{"compound": "AgCdAlTe3", "space_group": "Cc", "method": "r2SCAN+rVV10", "volume [Å³ per atom]": 31.7}
{"compound": "MnIn7As8S32", "space_group": "I-4", "method": "r2SCAN+rVV10", "volume [Å³ per atom]": 25.1}
{"compound": "Hf8Nb24BC32", "space_group": "R3m, #160", "system": "nonmagnetic calculation", "method": "r2SCAN", "volume [Å³ per atom]": 11.5}
{"compound": "hafnium oxide", "space_group": "Pca2_1, #29", "expt.": "HfO2 (P21/c): volume 11.53 Å³/atom (diffraction)", "method": "r2SCAN+rVV10", "volume [Å³ per atom]": 11.0}
{"compound": "intermetallic Zr3Co8Cu", "space_group": "R3m, #160", "method": "r2SCAN", "volume [Å³ per atom]": 13.4}
{"compound": "Rb3NaMo2O8", "space_group": "P-3m1", "method": "r2SCAN", "volume [Å³ per atom]": 18.3}
{"compound": "intermetallic Sc3Mn2Ga6", "space_group": "Pnma, #62", "expt.": "volume 16.56 Å³/atom (diffraction)", "method": "r2SCAN", "volume [Å³ per atom]": 16.8}
{"compound": "lead zirconium niobium oxide Pb8Zr7NbO24", "space_group": "Pm-3m, #221", "method": "r2SCANh", "volume [Å³ per atom]": 14.2}
{"compound": "RbAlF4", "space_group": "P4/mbm", "expt.": "volume 13.75 Å³/atom (diffraction)", "method": "r2SCAN+rVV10", "volume [Å³ per atom]": 13.4}
{"compound": "Cs2AgVS4", "space_group": "Fddd", "expt.": "volume 30.87 Å³/atom (diffraction)", "method": "r2SCAN+rVV10", "volume [Å³ per atom]": 30.3}
{"compound": "Sr2FeUO6", "space_group": "P21/c", "method": "r2SCAN+U", "volume [Å³ per atom]": 14.0}
{"compound": "Ni2Fe3Nb(PO4)6", "space_group": "R3, #146", "method": "r2SCAN+U", "volume [Å³ per atom]": 12.1}
{"compound": "AgCuGeSe3", "space_group": "Cc, #9", "method": "HSE06", "volume [Å³ per atom]": 23.8}
{"compound": "Sb14Te13S8", "space_group": "R-3, #148", "method": "r2SCAN+rVV10", "volume [Å³ per atom]": 29.8}
{"compound": "rock-salt MnO", "space_group": "Fm-3m", "expt.": "volume 11.02 Å³/atom (diffraction)", "method": "HSE06", "volume [Å³ per atom]": 10.8}
{"compound": "intermetallic Zr7Co3", "space_group": "P6_3mc, #186", "method": "BEEF-vdW", "volume [Å³ per atom]": 19.5}
{"compound": "Cu2CN2", "space_group": "I4/mmm, #139", "method": "r2SCAN", "volume [Å³ per atom]": 12.2}
{"compound": "intermetallic PuNi2Ga", "space_group": "Pmma, #51", "method": "r2SCAN", "volume [Å³ per atom]": 16.2}
{"compound": "iron gallium molybdenum oxide FeGa7Mo8O32", "space_group": "Fmm2, #42", "method": "r2SCAN+U", "volume [Å³ per atom]": 10.7}
{"compound": "Nb2Ga3Al3", "space_group": "P-4m2", "method": "r2SCAN", "volume [Å³ per atom]": 15.6}
{"compound": "intermetallic Ta2Ni3Rh3", "space_group": "Pmmm, #47", "method": "r2SCAN", "volume [Å³ per atom]": 13.3}
{"compound": "calcium nickel germanide Ca4Ni4Ge3", "space_group": "Cmcm, #63", "method": "r2SCAN", "volume [Å³ per atom]": 19.2}
{"compound": "Mg8Cd7ZnSe8S8", "space_group": "Cm, #8", "method": "HSEsol", "volume [Å³ per atom]": 24.8}
{"compound": "intermetallic TcFe3Al2", "space_group": "Cmmm, #65", "method": "r2SCAN", "volume [Å³ per atom]": 13.0}
{"compound": "MgSb2Se4", "space_group": "Cmc2_1, #36", "method": "r2SCAN+rVV10", "volume [Å³ per atom]": 26.9}
{"compound": "barium calcium iron fluoride BaCaFeF7", "space_group": "P2_1/c, #14", "method": "r2SCAN+U", "volume [Å³ per atom]": 14.3}
{"compound": "Y5AsS4", "space_group": "Immm", "method": "r2SCAN", "volume [Å³ per atom]": 21.8}
{"compound": "Ti6GaC4", "space_group": "Cmcm", "method": "r2SCAN", "volume [Å³ per atom]": 11.9}
{"compound": "red zinc diphosphide", "expt.": "volume 19.99 Å³/atom (diffraction)", "method": "r2SCAN", "volume [Å³ per atom]": 19.6}
{"compound": "intermetallic Ba2InBi3", "space_group": "Pnma, #62", "method": "r2SCAN", "volume [Å³ per atom]": 38.0}
{"compound": "lanthanum silver oxide LaAgO2", "space_group": "R-3m, #166", "method": "r2SCANh", "volume [Å³ per atom]": 19.4}
{"compound": "SnGe7O16", "space_group": "Pmmm, #47", "method": "HSE06", "volume [Å³ per atom]": 9.6}